Simulation summary

When InGa3Al2As2Sb4 (No. 1) (+1% [010] uniaxial strain) is calculated with MACE-MPA-0 (machine-learned potential), the V/N is 28.7 A^3/atom. We ran rev-vdW-DF2 on Pt5S3Se6Te (No. 156) (under biaxial strain of +2.25% in the (0001) plane) and found that its V/N is 20.3 A^3/atom. We ran PET-MAD-S 1.6 (machine-learned potential) on YNi2B2 (No. 70) (-2% [001] uniaxial strain) (remark: doubtful: it relaxed to a cell whose proportions differ from the given one's by over 8%) and found that its V/N is 12.3 A^3/atom. We ran r2SCAN+rVV10 on SnMo3Se6Te2 (No. 156) (at 4.5 GPa) and found that its V/N is 21.1 A^3/atom. We ran rev-vdW-DF2 on VWS3Se (R3m) and found that its V/N is 18.1 A^3/atom. We ran PBEsol on TiIn3C3 (P63/mmc) and found that its V/N is 15.0 A^3/atom. We ran MACE-MPA-0 (machine-learned potential) on HfZrV6Ge4 (No. 38) and found that its V/N is 15.6 A^3/atom. We ran r2SCAN+D3(BJ) on magnesium germanium nitride (No. 166) (+1% [1-100] uniaxial strain) and found that its V/N is 9.4 A^3/atom. When ordered Cd0.75Zn0.25Se (No. 12) is calculated with PBEsol, the V/N is 21.5 A^3/atom. We ran OFR2 on chromium diarsenide (No. 58) (remark: not the ground state; doubtful) and found that its V/N is 17.0 A^3/atom. We ran r2SCAN on PdGe2 (No. 64) (+1.5% [001] uniaxial strain) and found that its V/N is 17.5 A^3/atom. We ran HSE06 on Hf6MoSi (No. 200) and found that its V/N is 20.2 A^3/atom. When LaBiO3 (No. 164) is calculated with r2SCAN, the V/N is 15.9 A^3/atom. When Hf6RuTeSe (No. 174) is calculated with PET-OMat-S (machine-learned potential), the V/N is 20.4 A^3/atom. When Au2CdGeS4 (Pmn21) is calculated with PET-OMat-S (machine-learned potential), the V/N is 25.1 A^3/atom. We ran LDA on Ag2NiAu (No. 123) (at 6 GPa) and found that its V/N is 14.1 A^3/atom. We ran r2SCAN+rVV10 on ScHfFeGe2 (No. 12) and found that its V/N is 16.4 A^3/atom. We ran PBEsol on HfZrCu2Ga2 (No. 187) (P-6m2 ordering, 50% unlike pairs) and found that its V/N is 15.9 A^3/atom. We ran r2SCAN on Cr2MoVN4 (No. 187) and found that its V/N is 8.7 A^3/atom. We ran r2SCAN on CSi7 (P-4m2) and found that its V/N is 17.4 A^3/atom. We ran PBEsol on BaAg2 (No. 65) and found that its V/N is 28.2 A^3/atom. In the lab, BaAg2 (Imma) shows a volume of 28.16 Å³/atom (diffraction). We ran r2SCAN on HfVAl2N2 (No. 38) and found that its V/N is 12.2 A^3/atom. When manganese metal (No. 194) (at 5 GPa) is calculated with PET-OMAD-S (machine-learned potential), the V/N is 10.2 A^3/atom. Experiment gives Mn (I-43m) at ambient pressure a volume of 12.21 Å³/atom (298 K, diffraction). When In5GaAl2N2P6 (Cm) (-2% uniaxial strain along [001]) is calculated with r2SCAN, the V/N is 20.8 A^3/atom.